Simulation summary

orthorhombic Li2MgF4 in Imma, No. 74 was studied in DFT-HSE06, where its calculated direct gap E_g^dir equals 9.89 eV.
Within DFT-r2SCAN, BaMgGeO4 in I-4 is found to have a volume of 16.3 Å³ per atom.
α-Cr2O3 was studied in DFT-r2SCAN, where its magnetic moment per atom equals 0.00 μB/atom.
hexagonal YZnPO in P63mc, No. 186 was studied in DFT-HSE06, where its calculated direct gap E_g^dir equals 1.76 eV.
Within r2SCAN+rVV10, orthorhombic LaMnAsO in Cmcm, No. 63 is found to have a maximum local magnetic moment of 3.48 μ_B, a magnetization of 0.00 T, an absolute DOS spin polarization at E_F of 0.0 % and a magnetic energy difference ΔE = E_other − E_FM (lowest-energy other order) of -237 meV per magnetic atom. In experiments on LaMnAsO (tetragonal, P4/nmm), the ordered moment is 3.34 μB (powder, for Mn, 2 K, neutron diffraction).
tetragonal SrZn(CO3)2 in P-421m, No. 113 was studied in DFT-r2SCAN, where its volume equals 13.3 Å³ per atom.
Within DFT-r2SCAN, tetragonal Ba3Fe2O5Br2 in I4/mmm, No. 139 is found to have a ΔE_f of -2.38 eV per atom.
tetragonal Fe2Sc3F15 in P4/mmm, No. 123 was studied in r2SCAN+U, where its misfit strain for the best symmetry-preserving match to Fe(001) equals 2.2 %.
cubic TiFe in Pm-3m, No. 221 was studied in DFT-r2SCAN, where its K_0 equals 207 GPa.
tetragonal KFeS2 in I-4m2, No. 119 was studied in DFT-r2SCAN, where its calculated energy gap equals 0.72 eV. In experiments on KFeS2 (C2/c), the band gap is 0.35 eV.
Within DD-r2SCANH with spin-orbit coupling, tetragonal perovskite SrHfO3 is found to have a DD-r2SCANH minimum direct gap minus fundamental gap of 0.00 eV.
SrMn2As2 in P-3m1 was studied in DFT-r2SCAN, where its D_calc equals 4.97 g cm⁻³ and its atomization energy per atom equals 3.73 eV per atom.